PET-MAD-S 1.6 (machine-learned potential) run on Li3In (space group Fm-3m) finished: longitudinal speed of sound in a polycrystal = 3.501 km/s, transverse speed of sound in a polycrystal = 1.803 km/s, elastic Debye temperature = 227.9 K
PBEsol run on Fe4PtNi5 (space group P2/m), -1.5% biaxial strain in the (100) plane finished: net moment = 1.41 μB per atom
PBE run on LiMg6GaO8 (space group P4/mmm), -2% [110] uniaxial strain finished: lowest optical phonon at the zone centre (negative if imaginary) = 149.3 cm⁻¹, mean electronic relative permittivity = 3.415, long-wavelength refractive index (mean over directions) = 1.848
PBEsol run on PbTiO2Te (space group P4/mmm) finished: energy of formation = -1.29 eV per atom
PBE+D3(BJ) run on HfSSe (space group P2/m), +2.25% biaxial strain in the (100) plane finished: lattice constant a = 5.887 Å, lattice constant b = 3.744 Å, lattice constant c = 6.470 Å, density = 6.745 g/cm³, mean distance to the nearest neighbour = 2.601 Å, shortest distance from S to its first shell of neighbours = 2.561 Å
r²SCAN run on CoRu2Ni (space group P3m1) finished: net moment = 0.62 μB per atom
PBE run on Cs3CoBr5 (space group I4/mcm), spin-restricted finished: volume = 41.1 Å³ per atom [experimental value: Cs3CoBr5 (I4/mcm): volume = 37.39 Å³/atom (diffraction)]
PBE run on BaZrIr6Si4 (space group P6/mmm), on the lattice of CaZrIr6Si4 finished: density of states within about 0.4 eV of the Fermi level = 0.363 states/eV per atom
PET-OMAD-S (machine-learned potential) run on Hf6CN5 (space group C2/m), -0.8% [100] uniaxial strain finished: volume = 11.5 Å³ per atom
LDA run on Sc5AlN6 (space group Cm) finished: hole mass (harmonic mean over directions) = 0.366 m_e
PET-MAD-S 1.6 (machine-learned potential) run on GaAlP2 (space group Pm), Pm ordered phase, 56% dissimilar pairs finished: energy relative to the Pm order with 44% unlike pairs = 0.378 meV/atom
optB88-vdW run on Ag3AuCl4 (space group P-43m) (remark: without LO-TO splitting) finished: top optical phonon = 205 cm⁻¹
PBEsol run on Ag2InGaSe4 (space group I-4), -1.2% (110) biaxial strain finished: energy relative to the unstrained cell = 2.027 meV/atom, mean in-plane stress, positive in tension = -0.999 GPa
PBE run on Sn5Ge5Si2 (space group Cm), +1.8% shear deformation between [100] and [010] finished: mean distance to the nearest neighbour = 2.549 Å, shortest distance from Ge to its first shell of neighbours = 2.455 Å, longest distance from Ge to its first shell of neighbours = 2.742 Å
PBEsol run on La2PtPdBi2 (space group R3m) finished: volume = 26.8 Å³ per atom
PBEsol run on VB2 (space group P63/mmc), under 8 GPa pressure finished: density of states within about 0.4 eV of the Fermi level = 0.218 states/eV per atom